Calculated properties

We ran HSE06@PBE on Hf2IrAgSn2 (R3m) and found that its calculated band gap is 1.03 eV. We ran PBE0@PBE on monoclinic ZrPtS4 (zirconium platinum sulfide) (P2/m, No. 10) ((100) biaxial strain, ε = -4.5%) and found that its calculated band gap is 1.34 eV. When tetragonal ordered BaTi0.5Zr0.5O3 (P4/mmm, No. 123) is calculated with DFT-HSE06, the calculated band gap is 3.70 eV. Experiment gives BaTi0.5Zr0.5O3 (alloy, Pm-3m) a band gap of 3.3 eV (diffuse reflectance). When NbSi5C3Ge3 (P3m1) is calculated with LDA (VWN), the calculated band gap is 0.00 eV. When monoclinic CdHg2Te3 (cadmium mercury telluride) (C2, No. 5) (-1.5% uniaxial deformation along [100]) is calculated with HSE06@PBE, the calculated band gap is 1.37 eV. When monoclinic Sc2InGaAl2N6 (C2, No. 5) (C2-ordered, unlike-pair fraction 43%) is calculated with DFT-PBEsol, the calculated band gap is 1.94 eV. We ran DFT-PBE on orthorhombic ordered WGe0.6Si1.4 (Fmm2, No. 42) and found that its calculated band gap is 0.00 eV. When A15 Ti3Au ((001) biaxial strain, ε = +1.6%) is calculated with SCAN, the calculated band gap is 0.00 eV. In experiments on unstrained Ti3Au (A15, Pm-3n), the band gap is 0 eV (a metal, no gap). We ran HSE06@PBE on monoclinic Ge5Si7 (Cm, No. 8) ((001) biaxial strain, ε = -0.5%) and found that its calculated band gap is 1.07 eV. When tetragonal LiSrGaP2 (lithium strontium gallium phosphide) (I-4m2, No. 119) (uniaxial strain ∥ [110]: +2%, transverse dimensions constant) is calculated with HSE06@PBE, the calculated band gap is 1.26 eV. When β-GaSe (P6_3/mmc, No. 194) ((0001) biaxial strain, ε = -1.2%) is calculated with PBEsol+D3(BJ), the calculated band gap is 0.99 eV. When unstrained GaSe (P63/mmc) is measured, the band gap is 2.0 eV. When cubic LaFeO3 (lanthanum iron oxide) (Pm-3m, No. 221) (at the lattice parameters of LaAlO3) is calculated with DFT-r2SCAN, the calculated band gap is 0.00 eV. We ran DFT-r2SCAN on trigonal ordered In0.75Ga0.25Sb0.5As0.5 (P3m1, No. 156) and found that its calculated band gap is 0.00 eV. We ran DFT-PBEsol on Ba2SnTiO6 (Fm-3m) and found that its calculated band gap is 2.49 eV. We ran mBJ on rhombohedral TiYSc2O6 (titanium yttrium scandium oxide) (R32, No. 155) and found that its calculated band gap is 2.31 eV. When triclinic ordered TaWSe3.5Te0.5 (P1, No. 1) (+2.4% uniaxial deformation along [001]) is calculated with PBE+D3(BJ) (remark: doubtful: it relaxed to a cell whose proportions differ from the given one's by over 8%), the calculated band gap is 0.00 eV. When tetragonal ordered Ba0.5Sr0.5HfO3 (P4/mmm, No. 123) is calculated with DFT-PBEsol, the calculated band gap is 3.64 eV. When tetragonal PbZnTe2 (lead zinc telluride) (I4/mcm, No. 140) is calculated with AM05 (remark: doubtful: so small a gap may close between the k-points), the calculated band gap is 0.07 eV. We ran PBEsol+D3 on trigonal Mg2CdZn3O6 (magnesium cadmium zinc oxide) (P3m1, No. 156) (biaxially strained by +2% in the (11-20) plane, cell otherwise fixed) and found that its calculated band gap is 1.22 eV. We ran mBJ+SOC on tetragonal ordered InSb0.5P0.5 (P-4m2, No. 115) (remark: doubtful: the gap is so narrow that the bands may be crossed or inverted) and found that its calculated band gap is 0.13 eV. We ran DFT-PBE on a 2D sheet of SnSe2 (tin selenide) (+2% equibiaxial in-plane strain) and found that its calculated band gap is 0.85 eV. When orthorhombic TiV2NbO8 (titanium vanadium niobium oxide) (Cmmm, No. 65) (biaxially strained by +2.4% in the (100) plane, cell otherwise fixed) is calculated with DFT-PBEsol, the calculated band gap is 0.00 eV. When monoclinic Si5C7 (Cm, No. 8) ((010) biaxial strain, ε = +1%) is calculated with DFT-r2SCAN, the calculated band gap is 0.00 eV. We ran r²SCAN+SOC on monoclinic Ta2O5 (tantalum oxide) (C2/m, No. 12) and found that its calculated band gap is 3.67 eV. Measurements on Ta2O5 (phase not stated) find a band gap of 4.0 eV. We ran DFT (LDA) on zinc-blende GaN (F-43m) and found that its calculated band gap is 1.77 eV. In the lab, it shows a band gap of 3.3 eV (cubic). When tetragonal ordered CuIn0.5Ga0.5S2 (I-4, No. 82) (at the lattice parameters of Cu2InGaSe4) is calculated with PBE+SOC (remark: doubtful: so small a gap may close between the k-points), the calculated band gap is 0.02 eV. We ran DFT-PBEsol on a sheet of HfTaSe4 and found that its calculated band gap is 0.00 eV. When cubic GeTe (Fm-3m) is calculated with GW (G0W0 from PBE) (remark: doubtful: the step to a band edge, which was taken from another method's bands, may not hold here), the calculated band gap is 0.35 eV. Experimentally, GeTe (R3m) has an optical gap of 0.5 eV. We ran DFT-PBE on monoclinic YScTa2O8 (yttrium scandium tantalum oxide) (P2, No. 3) ((001) biaxial strain, ε = +1.6%) and found that its calculated band gap is 4.22 eV. We ran DFT-r2SCAN on Pb2ZrSnO6 (Amm2) and found that its calculated band gap is 2.68 eV. We ran GW (G0W0 from LDA) on tetragonal ordered CdS0.5Se0.5 (P-4m2, No. 115) and found that its calculated band gap is 1.45 eV. When rutile TiO2 ((001) biaxial strain, ε = -3%) is calculated with HSEsol, the calculated band gap is 3.35 eV. As measured, unstrained TiO2 (rutile, P42/mnm) has a band gap of 3.06 eV (298 K).